Calculated properties

r2SCAN meta-GGA run on rhombohedral Ba2Pd6GeAs [R-3m] finished: density of states within about 0.2 eV of the Fermi energy = 0.410 states/eV per atom, Hill-averaged shear modulus GH = 24.71 GPa, Hill-averaged Young's modulus = 68.04 GPa, C11 = 137.5 GPa, C12 = 70.65 GPa, C13 = 71.98 GPa
HSE06 hybrid DFT run on SiGe [P63mc] finished: elastic-constant Debye temperature TD = 476.9 K
HSE06 hybrid DFT run on orthorhombic InGaNAs [Pmm2] (remark: doubtful: it includes the strain energy of another functional's geometry) finished: E_f = -0.10 eV per atom
r2SCAN meta-GGA run on trigonal SnMg2S3 [P3m1] finished: harmonic average of the effective mass of holes over crystal directions = 1.156 m_e
r2SCAN meta-GGA run on trigonal B2PSb [P3m1] finished: bulk modulus B = 128 GPa
r²SCAN+D3(BJ) run on tetragonal Ca2CrO3Br [P4/nmm] (remark: not the ground state) finished: C33 = 47.16 GPa, C44 = 30.60 GPa, maximum site-projected spin moment = 2.414 μ_B, isotropic Poisson ratio (VRH) = 0.205
HSE06+D3(BJ) run on naphthalene (C10H8), at 1.5 GPa (remark: doubtful: the cell isn't fully relaxed) finished: theoretical smallest valence-to-conduction band gap at the same k-point = 3.908 eV; vs measured: C10H8 (P21/c) at ambient pressure: band gap 5.0 eV (lower end of the quoted range of measured gaps)
r2SCAN meta-GGA run on tetragonal MgPt2Al [P4/mmm] finished: elastic-constant Debye temperature TD = 323.0 K
DFT (PBEsol) run on tetragonal Y2SbTe [P4/mmm] finished: density of states within about 0.4 eV of the Fermi energy = 0.380 states/eV per atom, energy relative to the ordered R-3m structure = 2.337 meV atom⁻¹
MACE-MPA-0 (machine-learned potential) run on trigonal Cu4In3Sn3 [P3m1] finished: E_f = 0.01 eV per atom
PBEsol+DMFT run on cubic LiZrCoSi [F-43m] finished: maximum PM-phase persistent d-shell moment = 0.013 μ_B, largest instantaneous d-shell moment m_inst = 1.383 μ_B
DSH run on trigonal Li2TeCl6 [P-31m], under uniaxial strain of +4.5% in the [1-100] direction, other dimensions fixed finished: theoretical smallest valence-to-conduction band gap at the same k-point = 4.520 eV
MS2 run on orthorhombic WCoGe [Pnma] finished: density of states within about 0.4 eV of the Fermi energy = 0.662 states/eV per atom
DFT (PBEsol) run on trigonal Pb2H3Br [P-3m1] finished: crystallographic density Dx = 8.058 g/cc, average nearest-neighbour interatomic distance = 2.431 Å, a = 4.092 Å, c = 7.069 Å, ⟨d⟩ from the Pb site to its 4 NNs = 2.346 Å
MACE-MPA-0 (machine-learned potential) run on Y3ScBi4O12 [Pm] (remark: without LO-TO splitting) finished: ω_max(Γ) = 562 cm-1
PBEsol+DMFT run on cubic ZrCoCu4 [F-43m] finished: maximum PM-phase persistent d-shell moment = 0.741 μ_B, largest instantaneous d-shell moment m_inst = 1.561 μ_B, quasiparticle mass enhancement = 1.579
DFT-LDA run on tetragonal Cr2FeGaN [P4/mmm], ε_biax = -1.2% in the (001) plane finished: magnetization M = 0.27 μB/atom
CHGNet 0.3.0 (machine-learned potential) run on monoclinic CaRu2S5O [Cm], -1% strain applied along the [100] axis finished: strain energy Es = 0.289 meV atom⁻¹, applied uniaxial stress (σ > 0 for tension) = -0.533 GPa
DFT (PBEsol) run on cubic Co2InGe [Fm-3m] finished: bulk modulus B = 162 GPa
DFT-LDA run on tetragonal yttrium disilicide finished: average volume per atom = 18.3 Å³/atom; vs measured: YSi2 (P6/mmm): volume 17.71 Å³/atom (diffraction)
HSE06 hybrid DFT run on tetragonal WCr2PtC [P4/mmm], (001) biaxial strain, ε∥ = +1%, ε⊥ = 0 finished: density of states within about 0.4 eV of the Fermi energy = 0.392 states/eV per atom, spin polarisation in the vicinity of the Fermi level = 9.76 %, maximum site-projected spin moment = 2.492 μ_B, strain energy Es = 3.904 meV atom⁻¹, mean in-plane stress (negative in compression) = 4.618 GPa
r2SCAN meta-GGA run on orthorhombic CrMn2AlB4 [Pmmm] finished: elastic-constant Debye temperature TD = 943.4 K
HSE06 hybrid DFT run on tetragonal MgNa2SnS4 [P-42m] finished: theoretical band gap = 2.72 eV
HSE06 hybrid DFT run on Zn5S4Te [I-4] finished: theoretical band gap = 2.87 eV